Calculated properties

PET-MAD-S 1.6+D3(BJ) (machine-learned potential) gives NaCl₂F (No. 123) a volume of 19.7 Å³/atom.
DFT-PBEsol predicts that AlB2-type ScB2 (P6/mmm) (-1.6% biaxial strain in the (0001) plane) has a volume of 9.6 Å³/atom. In experiments on unstrained ScB2 (P6/mmm), the volume is 10.08 Å³/atom (diffraction).
DFT-r2SCAN predicts that Cs2Pt3Se4 (Fmmm) has a volume of 30.0 Å³/atom.
GAM gives Al₂Pt₃Ca (No. 191) a volume of 18.1 Å³/atom.
r2SCAN+SOC gives Al₂Sr (No. 141) a volume of 27.6 Å³/atom.
DFT-r2SCAN predicts that PdTi₄ (No. 139) has a volume of 16.5 Å³/atom.
DFT-PBEsol predicts that IrCoLuGe₂ (No. 119) (-1.5% biaxial strain in the (001) plane) has a volume of 15.7 Å³/atom.
HISS gives ordered Cd₀.₇₅Hg₀.₂₅SbAs (No. 160) a volume of 25.4 Å³/atom.
GFN1-xTB (tight binding) gives ordered Sn₀.₁₂₅Ge₀.₂₅Si₀.₆₂₅ (No. 25) (-1.2% biaxial strain in the (100) plane) a volume of 23.3 Å³/atom.
DFT-r2SCAN gives Al₂BiLaO₆ (No. 44) a volume of 11.0 Å³/atom.
DFT-PBEsol gives AgTlTe (No. 187) a volume of 29.1 Å³/atom. Experimentally, AgTlTe (Pnma) has a volume of 27.63 Å³/atom (diffraction).
MACE-MPA-0 (machine-learned potential) gives SnMoScN (No. 186) a volume of 15.8 Å³/atom.
DFT-PBEsol predicts that HgBe₂SSe₂ (No. 36) has a volume of 19.0 Å³/atom.
vdW-DF3-opt2 predicts that Ga3AlN4 (P3m1) (+1.2% biaxial strain in the (0001) plane) has a volume of 11.5 Å³/atom.
DFT-r2SCAN gives AgLa₅S₈ (No. 82) a volume of 23.8 Å³/atom.
DFT-HSE06 predicts that IrPt3 (P4/mmm) has a volume of 14.9 Å³/atom.
r2SCAN+SOC predicts that RuLu (No. 221) has a volume of 18.1 Å³/atom. In the lab, it shows a volume of 18.45 Å³/atom (diffraction).
r2SCAN-L predicts that GaLi₃ (No. 225) has a volume of 15.5 Å³/atom.
DFT-r2SCAN gives palmierite-type barium orthovanadate (-1.5% uniaxial strain along [1-100]) a volume of 15.8 Å³/atom. As measured, unstrained Ba3V2O8 (R-3m) has a volume of 15.70 Å³/atom (diffraction).
PBEsol+D3(BJ) gives ordered Cs₀.₂Rb₀.₈F (No. 12) a volume of 21.4 Å³/atom.
PET-OMat-S (machine-learned potential) predicts that Cs2NaGaI4 (P2/m) has a volume of 47.0 Å³/atom.
DFT-PBEsol predicts that AlSc₂Y₂N₅ (No. 160) (-2% uniaxial strain along [1-100]) has a volume of 11.7 Å³/atom.
vdW-DF-C09 predicts that PdNiRu₂P₂ (No. 115) has a volume of 13.6 Å³/atom.
DFT-PBEsol gives ordered MgHfAs₀.₅P₁.₅ (No. 6) (at 1.5 GPa) a volume of 18.4 Å³/atom.